DFT results

Formula, Space group, System, Method, Remark, Result, measured
CaSrNCl, "R3m, No. 160", "(112̄0) surface, 3.7 Å film", SCAN+rVV10, -, ionization energy 2.66 eV, -
YLaMg, "I4mm, No. 107", -, HSE, -, density of states within about 0.4 eV of the Fermi level 0.993 states/eV per atom, -
Ca₃Sr₂Ba, "P4/mmm, No. 123", "(110) surface, 6.5 Å film", r²SCAN, "doubtful: the cells may differ in a second way, such as a distortion that only some of them made, so their differences needn't come from the stated change", work function 2.49 eV, -
Sn₂PtIrMn₂, "P4̄m2, No. 115", -, r2SCAN+rVV10, doubtful, net magnetic moment 1.31 μB/atom, "MnPt0.5Ir0.5Sn (alloy, cubic half-Heusler, F-43m): saturation moment per atom 0.9267 μB (5 K, SQUID-VSM isothermal magnetisation)"
CaP₄, "P2₁/c, No. 14", "neutral P vacancy (VP) (3-fold site), 30-atom cell", PBEsol+D3(BJ), -, net spin moment of the cell 0.998 μB; largest spin moment on one atom 0.198 μB, -
ZnN₂H₄Te, "P2₁, No. 4", "neutral H vacancy (VH) (site 1 of 4), 32-atom cell", HSE, -, mean outward shift of the defect site's first shell of neighbours 0.166 Å; largest shift of a host atom 0.522 Å, -
ordered In₀.₂Ga₀.₈P₀.₄As₀.₆, "I4̄m2, No. 119", "neutral interstitial Li atom (Liᵢ), 50-atom cell, from the pure elements", r2SCAN+D4+SOC, doubtful: it includes the strain energy of another functional's geometry, formation energy 0.21 eV, -
Ga₃FeMg₂, "P6₃/mmc, No. 194", -, MACE-MPA-0 (machine-learned potential), -, shear modulus (Hill average) 38.35 GPa; Young's modulus (Hill average) 96.05 GPa; elastic constant C11 104.4 GPa; elastic constant C12 42.21 GPa; elastic constant C13 37.22 GPa; elastic constant C33 143.2 GPa, -